Simulation summary

| Compound | Symmetry | Case | lab value | Method | Ionization potential [eV] |
|---|---|---|---|---|---|
| SnGe3 | R3m | (11-20) surface, 8.5 Å film, hydrogen-capped | - | RPBE | 4.45 |
| AgCuS | Cmcm | (100) surface plane, 7.8 Å film | - | vdW-DF-C09 | 5.59 |
| beta-Si₃N₄ | - | (0001) surface plane, 4.4 Å film | - | PBE0@PBE | 7.13 |
| γ-CsPbI₃ | Pnma | (010) surface plane, 9.8 Å film | CsPbI3 (orthorhombic perovskite, Pnma): ionisation energy = 6.25 eV (film, UPS with fitted band onset) | GGA-PBE | 5.77 |
| BN | Fmm2 | 2D form, 5 layers | - | HSE06@PBE | 6.48 |
| CdZnS₂ | P3m1 | (112̄0) surface plane, 7.9 Å film | - | PBE0@PBE | 7.25 |
| zinc-blende GaP | F-43m | (110) surface, 9.6 Å film | ionisation energy = 6.01 eV ((110) face) | HSE | 5.79 |
| AsI₃ | P3̄1m | 2D form, 4 layers | - | HSE06+D3(BJ) | 6.55 |